Computed values

* WS2 (P63/mmc), +4.5% uniaxial strain along [1-100]: GFN1-xTB (tight binding) volume 17.6 Å³/atom; vs expt.: unstrained WS2 (P63/mmc): volume 17.68 Å³/atom (diffraction)
* Hg3Zn3STe5 (P3m1): DFT-PBEsol volume 29.7 Å³/atom
* Y2AlSi2 (Immm): DFT-PBEsol volume 19.8 Å³/atom; vs expt.: volume 20.17 Å³/atom (diffraction)
* B2 silver monofluoride, +1% biaxial strain in the (001) plane: PET-OMat-S (machine-learned potential) volume 14.0 Å³/atom; vs expt.: unstrained AgF (Fm-3m): volume 14.89 Å³/atom (diffraction)
* SrCaZrTiO6 (I-4), -2% uniaxial strain along [100]: rigid-ion Morse (force field) volume 12.6 Å³/atom
* NaScBi2Sb2 (Amm2): DFT-PBE volume 28.2 Å³/atom
* BaPb2As2O8 (P1): SevenNet-l3i5 (machine-learned potential) volume 16.3 Å³/atom
* luzonite Ga0.75Al0.25As: DFT-r2SCAN volume 22.8 Å³/atom
* TaMoS4 (P-6m2), at 0.5 GPa: optB88-vdW volume 18.9 Å³/atom
* Cu2AlGaO4 (P-3m1): SevenNet-l3i5 (machine-learned potential) volume 10.8 Å³/atom
* fluorite-type stannic oxide: DFT-r2SCAN (remark: doubtful) volume 10.9 Å³/atom; vs expt.: SnO2 (P42/mnm): volume 11.92 Å³/atom (diffraction)
* WTeO6 (R-3): DFT-PBE volume 12.8 Å³/atom
* B2 MgAg (Pm-3m): DFT-r2SCAN volume 18.1 Å³/atom; vs expt.: volume 18.00 Å³/atom (diffraction)
* WPb2 (P6222): AM05 (remark: doubtful) volume 21.4 Å³/atom
* ZnGe2HfO5 (P3m1): r2SCAN+rVV10 volume 14.8 Å³/atom
* GeP2Te4 (I-4m2), at 4 GPa: PET-OMat-S (machine-learned potential) volume 25.0 Å³/atom
* ordered Sn0.5Ge0.5Te (Fd-3m): DFT-r2SCAN volume 29.4 Å³/atom
* BiNbSe4 (P-4m2): MACE-MPA-0 (machine-learned potential) (remark: doubtful) volume 24.7 Å³/atom
* CuSe2NbO7 (Cmcm): r2SCAN+D3(BJ) volume 13.1 Å³/atom
* Y3NbO7 (Cmcm): DFT-PBE volume 13.3 Å³/atom
* Ta2Nb2CN3 (P3m1), +1.5% biaxial strain in the (0001) plane: PET-OMat-S (machine-learned potential) volume 11.2 Å³/atom
* RhPtO4 (Pmmm), -1.2% biaxial strain in the (001) plane: SevenNet-0 (machine-learned potential) volume 11.0 Å³/atom
* Ta2WVP4 (P3m1): DFT-PBEsol volume 14.6 Å³/atom
* strontium disilicide (SrSi2) (P6/mmm): DFT-PBE volume 23.2 Å³/atom; vs expt.: SrSi2 (P4132): volume 23.26 Å³/atom (diffraction)
* AlB2-type ZrB2 (P6/mmm): SCAN volume 10.2 Å³/atom; vs expt.: volume 10.18 Å³/atom (diffraction)
* MgAl2SnO6 (P-3m1), -2% biaxial strain in the (0001) plane: MACE-MPA-0+D3(BJ) (machine-learned potential) volume 10.9 Å³/atom
* Pd7Ga3 (C2/m), -3% biaxial strain in the (001) plane: DFT-r2SCAN volume 14.4 Å³/atom
* fcc nickel: PBE+rVV10L volume 10.7 Å³/atom; vs expt.: volume 10.94 Å³/atom (293 K, diffraction)
* MoCl6 (Im-3m): DFT (LDA) volume 30.7 Å³/atom
* CrB-type yttrium monosilicide (Cmcm), -1.2% biaxial strain in the (100) plane: MACE-MPA-0 (machine-learned potential) volume 21.3 Å³/atom
* YFe2 (P6_3/mmc), +2.25% biaxial strain in the (0001) plane: SevenNet-l3i5 (machine-learned potential) volume 16.7 Å³/atom
* boron arsenide (BAs) (Fmm2): GFN1-xTB (tight binding) volume 17.6 Å³/atom; vs expt.: BAs (F-43m): volume 13.63 Å³/atom (diffraction)